AgCuAuBr₄ (I4̄, tetragonal) by MACE-MPA-0 (machine-learned potential) (remark: doubtful: it relaxed to a cell whose proportions differ from the given one's by over 8%) → formation energy per atom -0.4 eV per atom
ScGaGeTe (P2₁/m, monoclinic), 2/2 superlattice by PET-OMat-S (machine-learned potential) → K0 33 GPa
HfZr₆In (P6̄m2, hexagonal) by mBEEF → computed band gap 0.0 eV
rocksalt HfN by HSE06 → density of states within about 0.4 eV of the Fermi energy 0.261 states/eV per atom
SnCdTe2 (P63mc) by r2SCAN+rVV10 (remark: doubtful: two programs disagree under rev-vdW-DF2) → c-axis lattice parameter 17.21 Å
ordered LaZr₀.₅Ti₀.₅Ge (P4̄m2, tetragonal) by r2SCAN → density 6.348 g cm⁻³, mean nearest-neighbour distance 2.933 Å, lattice constant a 4.239 Å, c-axis lattice parameter 8.184 Å, mean bond length at the Ge site for 4-fold coordination 2.818 Å
RhIn₂ (Fm3̄m, cubic) by PBEsol → volume per atom 21 A^3/atom
Al₃SbTe₂ (I4/mmm, tetragonal) by BEEF-vdW → density of states within about 0.4 eV of the Fermi energy 0.310 states/eV per atom
Ni₃C (P6₃22, hexagonal) by PBEsol → formation energy per atom 0.0 eV per atom [experimental value: Ni3C (R-3c): formation enthalpy = 9.2 kcal/mol (298 K)]
Au₄CuIn (Cmmm, orthorhombic) by PBEsol → volume per atom 17 A^3/atom
Pd2AlSn (P21/c), 2 + 2 superlattice by MACE-MPA-0 (machine-learned potential) → K0 95 GPa
ordered Ba₀.₅Sr₀.₅Ag₂Al (C2/m, monoclinic), 2/2 superlattice by WC → density of states within about 0.4 eV of the Fermi energy 0.557 states/eV per atom
YLuBiO2 (Cmme), 2 + 2 superlattice by PBEsol → computed band gap 0.0 eV
Li₂LaYCu₄P₄ (P3̄m1, trigonal), 2/2 superlattice by HSE06 (remark: doubtful: it includes the strain energy of another functional's geometry) → formation energy per atom -0.9 eV per atom
3R-NbSe₂ by rev-vdW-DF2 → volume per atom 22 A^3/atom [experimental value: volume = 21.62 Å³/atom (diffraction)]
In4HgSeTe2 (P2/m) by PBEsol → formation energy per atom -0.3 eV per atom
AgAuP₂O₄ (Pm, monoclinic), 1/1 superlattice by HSE06+D3 → density 5.745 g cm⁻³, mean nearest-neighbour distance 1.693 Å, lattice constant a 5.314 Å, b-axis length 2.734 Å, c-axis lattice parameter 8.934 Å, conventional-cell β 106.4 °
Co₄Ni₄N (Pmm2, orthorhombic), 2/2 superlattice by SOGGA → magnetic moment per atom 0.8 μ_B/atom
ordered Zr₀.₅Ti₀.₅Te (P6̄m2, hexagonal), 1/1 superlattice by RPA@r2SCAN → formation energy per atom -0.9 eV per atom
TlSnBi (P3m1, trigonal) by RPA@r2SCAN (remark: doubtful: it includes the strain energy of another functional's geometry) → formation energy per atom 0.1 eV per atom
ScGaNb₂O₈ (P1̄, triclinic), 2/2 superlattice by LAK (remark: doubtful) → reciprocal of the direction-averaged inverse hole effective mass 3.076 m0
ordered Sr₀.₅Ca₀.₅IrO₃ (C2/m, monoclinic), 2/2 superlattice by HSEsol → magnetic moment per atom 0.2 μ_B/atom
BaSrMg2Si2 (P4mm) by LDA (remark: doubtful: it includes the strain energy of another functional's geometry) → formation energy per atom -0.4 eV per atom
ordered In₀.₇₅Ga₀.₂₅Se₀.₅S₀.₅ (Pm, monoclinic) by MS0 → reciprocal of the direction-averaged inverse hole effective mass 0.409 m0